Mg2Pd4Zn3 (C2/m); r2SCAN; formation energy: -0.58 eV/atom
α-AgF2 (Pbca); r2SCAN; volume per atom: 13.9 Å³ per atom [observed: volume 13.80 Å³/atom (diffraction)]